* ordered Ge₁.₅Si₁.₅N₄ in P6̄, O_N center (next to 2 Ge and 1 Si), 1 in 16: r²SCAN calculated widest gap near the Fermi level 2.408 eV, calculated gap between filled and empty levels 0.000 eV
* Al₂As₅Ga₂In in Cm, neutral Va_As center (next to 1 Ga and 3 In), 30-atom cell: HSE calculated widest gap near the Fermi level 0.556 eV, calculated gap between filled and empty levels 0.000 eV, net spin moment of the cell 1 μB, largest spin moment on one atom 0.129 μB
* lead titanate (PbTiO₃) in P1̄, Sb_Pb center, 1 in 8: GGA-PBEsol calculated widest gap near the Fermi level 2.197 eV, calculated gap between filled and empty levels 0.000 eV
* hexagonal germanium dioxide, neutral Geᵢ center, 27-atom cell: GGA-PBE calculated widest gap near the Fermi level 2.291 eV, calculated gap between filled and empty levels 2.291 eV [measured: undoped GeO2 (hexagonal, quartz type, P3121): band gap 6.6 eV]
* phenacite-type germanium nitride: B3LYP calculated widest gap near the Fermi level 3.752 eV, calculated gap between filled and empty levels 3.752 eV
* Ga4TeSe2S in P3m1: HSE06@PBE calculated widest gap near the Fermi level 1.077 eV, calculated gap between filled and empty levels 1.077 eV
* Ag₂Nb₄O₁₁ in R3c: B3LYP calculated widest gap near the Fermi level 4.120 eV, calculated gap between filled and empty levels 4.120 eV [measured: band gap 3.1 eV]
* Y2LuScO6 in P3m1, Cl substituting for O (next to 1 Lu and 3 Y), 1 in 18: r²SCAN calculated widest gap near the Fermi level 4.285 eV, calculated gap between filled and empty levels 0.000 eV
* AgFSSr in P4/nmm, Bi_Sr center, 1 in 8: GGA-PBEsol calculated widest gap near the Fermi level 1.435 eV, calculated gap between filled and empty levels 0.000 eV
* antifluorite potassium oxide, neutral Va_O center, 48-atom cell: r2SCAN+D4 calculated widest gap near the Fermi level 1.507 eV, calculated gap between filled and empty levels 1.002 eV
* ordered ZnS₀.₂Se₀.₈ in Cm, neutral Znᵢ center, 30-atom cell: DFT-LDA calculated widest gap near the Fermi level 0.537 eV, calculated gap between filled and empty levels 0.301 eV [measured: ZnS0.2Se0.8 (P63mc): band gap 2.84 eV (nanostructure, UV-vis absorption edge)]
* NO₇Si₄ in P1, middle pair: r²SCAN calculated widest gap near the Fermi level 3.582 eV, calculated gap between filled and empty levels 1.562 eV
* ordered InP₀.₂As₀.₈ in R3m: HSE03 calculated widest gap near the Fermi level 0.375 eV, calculated gap between filled and empty levels 0.375 eV
* In2Ge2O7 in Fd-3m, Mg substituting for In, 1 in 8: LAK calculated widest gap near the Fermi level 2.426 eV, calculated gap between filled and empty levels 0.000 eV [measured: undoped In2Ge2O7 (C2/m): band gap 4.43 eV]
* thallium bismuth selenide (TlBiSe₂) in R3̄m, neutral Bi_Tl center, under +1.2% of biaxial strain in the (0001) plane (on the ordered crystal's own axes), 28-atom cell: HSE (remark: doubtful: the step to a band edge, which was taken from another method's bands, may not hold here) calculated widest gap near the Fermi level 0.313 eV, calculated gap between filled and empty levels 0.000 eV
* Na₂O₃Ta in C2/m: GGA-PBEsol calculated widest gap near the Fermi level 2.647 eV, calculated gap between filled and empty levels 0.588 eV
* ordered Ge₀.₄Si₀.₆ in C2/m, B_Si center (next to 4 Ge), 1 in 18: DFT-LDA calculated widest gap near the Fermi level 0.358 eV, calculated gap between filled and empty levels 0.000 eV
* KLiN₂Sn in P4̄m2: HSEsol calculated widest gap near the Fermi level 1.540 eV, calculated gap between filled and empty levels 1.540 eV
* Zn2Sn3O8 in P63mc, N substituting for O (next to 3 Sn), 1 in 16: HSEsol calculated widest gap near the Fermi level 2.060 eV, calculated gap between filled and empty levels 2.060 eV, net spin moment of the cell 1 μB, largest spin moment on one atom 0.565 μB
* AlBN₂ in R3m, C_N center (site 4 of 4), 1 in 16: GGA-PBE (remark: doubtful) calculated widest gap near the Fermi level 2.143 eV
* boron phosphide (BP) in R3̄m: r2SCAN+D3(BJ) calculated widest gap near the Fermi level 0.988 eV, calculated gap between filled and empty levels 0.988 eV [measured: BP (F-43m): band gap 2.0 eV (300 K)]
* C₂HfSi in P1: optB88-vdW calculated widest gap near the Fermi level 0.720 eV, calculated gap between filled and empty levels 0.720 eV
* Ge₂HfO₈Si in P2: DFT-LDA calculated widest gap near the Fermi level 2.704 eV, calculated gap between filled and empty levels 2.704 eV
* ordered Cd₀.₇₅Zn₀.₂₅S in P4̄3m, neutral Va_Cd center, 32-atom cell: WC (remark: doubtful: the moment doesn't fit the electron count, so bands are partly filled on this k-mesh) calculated widest gap near the Fermi level 1.208 eV, calculated gap between filled and empty levels 0.000 eV
* ordered Mg₀.₅Hg₀.₅Te in R3m: HSE06@PBE calculated widest gap near the Fermi level 1.052 eV, calculated gap between filled and empty levels 1.052 eV
* platinum disulfide (PtS₂), neutral Va_Pt center in a sheet, under +2% of biaxial strain in its plane, 36-atom cell: HSE06@PBE calculated widest gap near the Fermi level 1.454 eV, calculated gap between filled and empty levels 1.454 eV
* Ga4Al4P3As5 in Pm, Ge substituting for P (next to 2 Al and 2 Ga), 1 in 6: GGA-PBEsol calculated widest gap near the Fermi level 0.721 eV, calculated gap between filled and empty levels 0.000 eV
* ordered In₀.₅Al₀.₅Sb in R3m: HSE06@PBE calculated widest gap near the Fermi level 0.875 eV, calculated gap between filled and empty levels 0.875 eV
* S₅SeZn₆ in P3m1, neutral Va_Zn center (site 5 of 6), 36-atom cell: GGA-PBE (remark: doubtful: the moment doesn't fit the electron count, so bands are partly filled on this k-mesh) calculated widest gap near the Fermi level 1.434 eV, calculated gap between filled and empty levels 0.000 eV
* GeMg₄O₈Si in P3m1, neutral Si_Mg center (site 1 of 2), 28-atom cell: PBE+D3 calculated widest gap near the Fermi level 1.723 eV, calculated gap between filled and empty levels 1.097 eV
* Mg2GeSiO6 in R3: revPBE+D3(BJ) calculated widest gap near the Fermi level 4.811 eV, calculated gap between filled and empty levels 4.811 eV
* AlB₂GaN₄ in R3m, Cd_Ga center, 1 in 4: DFT-LDA (remark: doubtful) calculated widest gap near the Fermi level 2.045 eV